| crystal | symmetry | case | observed | theory | remark | result |
|---|---|---|---|---|---|---|
| CaPdF6 | Fm-3m | - | - | HSE06 | - | calculated smallest direct gap 4.485 eV; GH 22.95 GPa; VRH Young's modulus 60.89 GPa; C11 145.8 GPa; C12 14.78 GPa; C44 9.28 GPa |
| CaLi2OTe | P4/mmm | - | - | r2SCAN | - | calculated smallest direct gap 2.512 eV |
| HgPbSe2 | R3m | - | - | TASK | - | calculated smallest direct gap 1.065 eV |
| ZnCa2O3 | Immm | - | - | LDA | - | calculated smallest direct gap 3.027 eV |
| wurtzite CdSe | P63mc | +0.8% (11-20) biaxial strain | unstrained CdSe (P63mc): band gap = 1.7 eV (300 K) | HSE06 | - | calculated smallest direct gap 1.493 eV |
| NbScO4 | C2/m | - | NbScO4 (P2/c): optical gap = 4.8 eV (from a fit with excitons, not a Tauc plot, at room temperature, by diffuse reflectance, on a powder) | HSE06 | - | calculated smallest direct gap 5.320 eV |
| Ga2SeS | R3m | - | - | DD-RSH-CAM | - | calculated smallest direct gap 2.509 eV |
| Al4Ga3P3As4 | R3m | at the lattice parameters of In3Al4P3As4 | - | HSE06 | - | calculated smallest direct gap 1.471 eV |
| GaLa2SbTe6 | Cm | at the lattice parameters of La2InSbTe6 | - | HSE06+D3(BJ) | doubtful: this method may have relaxed the cell to another structure than the given one | calculated smallest direct gap 1.065 eV |
| AlN | F-43m | +2% biaxial strain in the (001) plane | AlN (F-43m): smallest direct gap = 5.93 eV (film, spectroscopic ellipsometry) | r2SCAN | - | calculated smallest direct gap 4.618 eV |
| HfSnSSe3 | Cm | - | - | GW (G0W0@r2SCAN) | - | calculated smallest direct gap 1.919 eV |
| orthorhombic Bi2SiO5 | Cmc21 | -3% [100] uniaxial strain | - | DD-r2SCANH | - | calculated smallest direct gap 4.606 eV |
| Rb2PtSe2 | Immm | - | - | HSE06 | - | calculated smallest direct gap 2.661 eV |
| BiAlSe | P21/m | +2.4% [010] uniaxial strain | - | SCAN | - | calculated smallest direct gap 0.908 eV |
| Al3GaN4 | R-3m | -3% biaxial strain parallel to (0001), zero out-of-plane strain | Al0.75Ga0.25N (alloy, wurtzite, P63mc): band gap = 5.25 eV (film, 300 K, deep-UV photoluminescence) | WC | - | calculated smallest direct gap 4.234 eV |
| Al6GaSb4As3 | R3m | - | - | HSE06 | - | calculated smallest direct gap 0.952 eV; mh* (harmonic average over directions) 0.229 m₀ |
| baddeleyite-type TaNO | - | - | smallest direct gap = 2.67 eV (powder, optical) | B3PW91 | - | calculated smallest direct gap 3.674 eV |
| Sr2Sb2O2S3 | C2/m | - | Sr2Sb2O2S3 (P21/c): band gap = 2.44 eV (powder, diffuse reflectance) | HSE06 | - | calculated smallest direct gap 1.744 eV |
| wurtzite CdS | - | +0.5% (11-20) biaxial strain | unstrained CdS (P63mc): band gap = 2.4 eV (bulk) | HLE17 | - | calculated smallest direct gap 2.193 eV |
| PbFCl-type ZrOS | - | - | - | PBEsol | - | calculated smallest direct gap 0.594 eV |
| SnLa2PbO6 | R3 | - | - | WC | - | calculated smallest direct gap 2.815 eV |
| NaSnN | P63mc | - | - | LDA | - | calculated smallest direct gap 1.411 eV |
| Zn4HgSSe4 | I-4m2 | - | - | r2SCAN+rVV10 | - | calculated smallest direct gap 1.140 eV |
| brookite TiO2 | - | +2.25% shear, axes [100] and [001] | unstrained TiO2 (brookite, Pbca): band gap = 3.0 eV | HSE06 | - | calculated smallest direct gap 3.910 eV; energy relative to the unstrained structure 1.845 meV/atom; shear stress 2.524 GPa |